Computed values

compound; symmetry; case; functional; remark; result; lab value
tetragonal Ti₃CuRh₂; P4/mmm; -; PET-OMat-S (machine-learned potential); -; lowest zone-center optical phonon frequency (negative if imaginary) 85.48 cm^-1; -
Al4CN2O; I-42m; at 12 GPa; r²SCAN; -; ΔV/V -5.532 %; -
Al5P2As2N; R3m; -; GGA-PBEsol; -; cell volume per atom 19.2 Å3/atom; -
orthorhombic AgAl; Amm2; -; GGA-PBEsol; -; DOS within ~0.2 eV of EF 0.252 states/eV per atom; -
hexagonal VNbC₂; P6̄m2; -; GGA-PBEsol; -; "ρλ figure of merit for basal-plane transport 10.65 10⁻¹⁶ Ω m²; (ρλ)_c 5.666 10⁻¹⁶ Ω m²"; -
orthorhombic TiRu₂RhAl₂; Cmmm; +1.2% [010] uniaxial strain; HSE; without LO-TO splitting; top zone-centre optical mode 339 cm^-1; -
Ti3Mo3C4N2; P4mm; -; PET-OMAD-S (machine-learned potential); -; incompressibility 281 GPa; -
HgCd3S3Se; R3m; -; r²SCAN+D3(BJ); -; conduction-band effective mass 0.09 m₀; -
BaPH; R3m; -; DFT-LDA; -; harmonic mean of the directional hole effective masses 0.293 m₀; -
rhombohedral CaPbTe₂; R3̄m; -; GLLB-SC; -; harmonic mean of the directional hole effective masses 0.345 m₀; -
tetragonal LaYIn₂Sc₄Te₄; I4mm; -; r²SCAN; -; "DOS within ~0.4 eV of EF 0.848 states/eV per atom; highest Gamma-point phonon wavenumber of the calculated cell 260.1 cm^-1"; -
tetragonal TiNbGa₂; P4/mmm; -; r²SCAN; -; "phonon-induced electrical resistivity parallel to the basal plane at 300 K 16.21 μΩ cm; c-axis ρe-ph at 300 K 19.93 μΩ cm; e-ph coupling constant 0.443; mean free path of electrons at 300 K 8.003 nm"; -
tetragonal B₂NP; I4̄2d; -; PET-MAD-S 1.6 (machine-learned potential); -; "shear modulus (VRH average) 222.8 GPa; E_Hill 509.3 GPa; stiffness matrix element C11 497.2 GPa; stiffness matrix element C12 107.1 GPa; stiffness matrix element C13 118.5 GPa; stiffness matrix element C33 458.6 GPa"; -
monoclinic SbAsSe₃; C2/m; -; r²SCAN+D3(BJ); -; cell volume per atom 26.0 Å3/atom; -
Ga2PbBr6; R3; -4.5% biaxial strain in the (0001) plane, other dimensions held; r²SCANh; -; calculated bandgap energy 3.70 eV; -
monoclinic CuCdGaS₃; Cm; -; SCAN; -; conduction-band effective mass 0.13 m₀; -
monoclinic CaO₂; C2/c; +1% [010] uniaxial strain; SOGGA11; -; "mean high-frequency relative permittivity 3.228; static refractive index n(0) averaged over directions 1.797"; unstrained CaO2 (tetragonal, I4/mmm): refractive index 1.895 (at 589 nm)
9R Cu; -; -; DFT-LDA; -; "DOS within ~0.2 eV of EF 0.294 states/eV per atom; average Fermi velocity 10.38 10⁵ m/s; ΔE vs. FCC 3.63 meV per atom"; -
rhombohedral Ga; R3̄m; -; PET-OMAD-S (machine-learned potential); -; cell volume per atom 21.4 Å3/atom; Ga (Cmcm): volume 18.68 Å³/atom (257 K, diffraction)
tetragonal YFe₂Ga₂C; P4/mmm; -; rMS-RPBEl; -; calculated bandgap energy 0.00 eV; -
MgHgPb2As3P; P1; -; GGA-PBEsol; -; incompressibility 49 GPa; -
Ge3Si; Pmma; -; HSE; -; lowest zone-center optical phonon frequency (negative if imaginary) 76.17 cm^-1; -
tetragonal BiTaO₄; I4₁/a; -; GW (G₀W₀@HSE06); -; calculated bandgap energy 4.86 eV; BiTaO4 (phase not stated): band gap 2.7 eV
rhombohedral Al₃PO₇; R3m; -; r²SCAN+D4; -; conduction-band effective mass 0.44 m₀; -